Simulation summary

Task: estimate the HSE result for wurtzite zinc telluride (P63mc, #186).
Answer: calculated band-gap energy 2.3 eV
Experimentally, ZnTe (P63mc) has a band gap of 2.3 eV (nanostructure, micro-photoluminescence of single nanowires at room temperature).

Task: estimate the DFT-LDA result for Ti (Fm-3m) (at 8 GPa).
Answer: volume 15 Å3/atom
In experiments on Ti (P63/mmc) at ambient pressure, the volume is 17.64 Å³/atom (diffraction).